Crystal	Space group	Case	measured	Theory	Remark	Result
Rb₂MgGeTe₄	I4̄2m	-	-	TM	-	formation energy per atom -0.76 eV per atom
Mn₃Rh	Pm3̄m	-	-	DFT-PBEsol	-	volume 11.2 Å³ per atom
MgSnN₂	I4̄2d	-	MgSnN2 (alloy, Fm-3m): band gap 2.3 eV	DSH	-	calculated bandgap energy 2.45 eV
Ni3C	R-3c	-	a = 4.553, c = 12.92 Å (rhombohedral, hexagonal axes); Ni3C (trigonal, R-3c): density 7.957 g/cm³	DFT-r2SCAN	-	lattice parameter along the a axis 4.551 angstrom; lattice parameter c 12.82 angstrom; mass per unit volume 8.149 g/cc; mean distance to the closest neighbouring atom 1.867 angstrom; smallest first-neighbour distance of nickel 1.867 angstrom; longest Ni–X distance (X = first-shell neighbor) 1.867 angstrom
Sb2Se2Te	R-3m	+4.5% shear strain between [11-20] and [0001]	-	DFT (LDA)	-	total energy per atom referenced to zero strain 6.956 meV per atom; stress in shear 1.763 GPa
FeNi₅Ga₂	I4/mmm	-	-	PET-OMat-S (machine-learned potential)	-	θD from the mean sound velocity 407.0 K
Pb₂SeTe	P4/nmm	+2.4% biaxial (001) strain at constant perpendicular cell length	-	DFT-PBEsol	without LO-TO splitting	highest optical phonon frequency at Γ 124 cm^-1
MnP-type NiSi	-	-2% uniaxial deformation along [001]	unstrained NiSi (Pnma): resistivity 14 μΩ cm	DFT-r2SCAN	-	intrinsic resistivity at 300 K 8.7 μΩ cm
LiNbO3-type ZnGeO₃	-	+3.6% [11̄00]/[112̄0] shear strain	-	HSE06+BSE	-	n at 589 nm including e–h interaction 2.079
CdO	R3m	+1% uniaxial deformation along [0001]	unstrained CdO (Fm-3m): volume 12.95 Å³/atom (diffraction)	DFT-r2SCAN	-	volume 16.3 Å³ per atom
Cd7Sn	Fm-3m	-	-	HSE12	-	volume 23.0 Å³ per atom
NbAgCo₄	F4̄3m	-	-	DFT-PBEsol	doubtful	total magnetic moment per atom 0.47 Bohr magnetons per atom
wolframite-type NiMoO₄	-	+2% biaxial (010) strain at constant perpendicular cell length	-	HSE12s	not the ground state	total magnetic moment per atom 0.33 Bohr magnetons per atom
CaPdH₆	R3̄m	-	-	revTPSS	-	electron band mass 0.35 m0
BiTaO₄	P2/c	-	-	MACE-MPA-0 (machine-learned potential)	-	formation energy per atom -2.41 eV per atom
In₃Ga₅Se₅S₃	P3m1	-	-	r2SCAN+D3(BJ)	-	formation energy per atom -0.70 eV per atom
Ta₅VCN₅	P3m1	-	-	SevenNet-0 (machine-learned potential)	-	bulk modulus K 311 GPa
LaTeCl	Pmmn	-	-	DFT-r2SCAN	-	calculated bandgap energy 2.25 eV
ScCu₂Au₂Sn	Imm2	-	-	PET-MAD-S 1.6 (machine-learned potential)	-	formation energy per atom -0.31 eV per atom
KBaSb	P6₃/mmc	-	-	PET-OMat-S (machine-learned potential)	-	bulk modulus K 20 GPa
Ca₂HfZrAs₄	P2/m	-	-	DFT-r2SCAN	-	volume 22.9 Å³ per atom
Ga₃PO₇	R3m	-	-	PET-OMat-S (machine-learned potential)	-	orientation-averaged phonon thermal conductivity at 300 K 6.161 W m-1 K-1; κL perpendicular to c at 300 K 6.186 W m-1 K-1; lattice thermal conductivity in the c direction at 300 K 6.112 W m-1 K-1; average κL at 300 K (isotopically pure) 6.186 W m-1 K-1
GeSiC₂	P6̄m2	+0.5% uniaxial deformation along [112̄0]	-	GFN1-xTB (tight binding)	without LO-TO splitting	highest optical phonon frequency at Γ 876 cm^-1
TiTa₂V₃N₆	P3m1	at the lattice parameters of TiTa₂Nb₃N₆	-	optB88-vdW	-	total magnetic moment per atom 0.07 Bohr magnetons per atom
CaSbO₂Cl	P2₁/m	-	-	GW (G0W0@HSE06)	-	calculated direct band gap 5.884 eV
Cd₃HgSe₂STe	Cm	-	-	HSE03	-	calculated bandgap energy 0.67 eV
Hf₂Ti₂C₃	I4/mmm	-	-	DFT-r2SCAN	-	intrinsic resistivity at 300 K 50.5 μΩ cm
tetragonal BaO₂	I4/mmm	+2.4% [001]/[110] shear strain	unstrained BaO2 (I4/mmm): highest zone-centre phonon 843 cm⁻¹ (powder, Raman)	DFT-PBEsol	without LO-TO splitting	highest optical phonon frequency at Γ 917 cm^-1
Nb₂W	I4/mmm	-	-	HISS	-	N(E) within ~0.2 eV of EF 0.848 states/eV per atom; average Fermi velocity 5.727 10⁵ m/s
KInC₂O₆	R3̄	+1.6% (0001) biaxial strain	-	r2SCAN+D3(BJ)-ATM	without LO-TO splitting	highest optical phonon frequency at Γ 1410 cm^-1
Ba₄SbBiO	I4mm	-	-	DFT-PBEsol	-	calculated bandgap energy 0.51 eV
InAl₃Ga₂N₆	Cm	-	-	r2SCAN+D3(BJ)	-	formation energy per atom -1.08 eV per atom